Sr2H3NO6 (P-62m): theory against experiment

### Lattice constant c
| source | value | notes |
|---|---|---|
| r²SCAN | 3.555 Å | calculated |
| HSE06 | 3.566 Å | calculated |
| PBEsol | 3.529 Å | calculated |
| PBE | 3.596 Å | calculated |
| lab | 3.558 Å | 293 K, diffraction |

### Volume
| source | value | notes |
|---|---|---|
| PBE+D3 | 11.31 Å³/atom | calculated |
| HSE06 | 11.34 Å³/atom | calculated |
| MACE-MPA-0 (machine-learned potential) | 11.83 Å³/atom | calculated |
| r²SCAN | 11.17 Å³/atom | calculated |
| PBE | 11.64 Å³/atom | calculated |
| r2SCAN+rVV10 | 10.96 Å³/atom | calculated |
| PBEsol | 11 Å³/atom | calculated |
| PBE+D3(BJ) | 11.27 Å³/atom | calculated |
| the RPA on the volume (on r2SCAN's orbitals) | 11.07 Å³/atom | calculated |
| PW91 | 11.5 Å³/atom | calculated |
| lab | 11.20 Å³/atom | 293 K, diffraction |

### Lattice constant a
| source | value | notes |
|---|---|---|
| HSE06 | 6.637 Å | calculated |
| PBEsol | 6.573 Å | calculated |
| r²SCAN | 6.597 Å | calculated |
| PBE | 6.7 Å | calculated |
| lab | 6.604 Å | single crystal, single-crystal X-ray diffraction |